We ran PBEsol on Na₂LiSbO₄ (P6̄m2) ((0001) biaxial strain, ε = +1%) and found that its E(ε) − E(0) is 1.274 meV/atom and its average in-plane normal stress (+ tensile, − compressive) is 1.742 GPa.
We ran PBE on chalcopyrite MgSiN₂ (I4̄2d) (ε_[110] = -0.75%, uniaxial) and found that its mean lateral strain ε_lat is 0.267 %.
We ran PBEsol on TiO2 (P6222) and found that its V/N is 19.7 Å3/atom. When TiO2 (P42/mnm) is measured, the volume is 10.39 Å³/atom (diffraction).
When InGaN₂ (P3m1) is calculated with MACE-MPA-0 (machine-learned potential), the E_form is -0.19 eV atom⁻¹.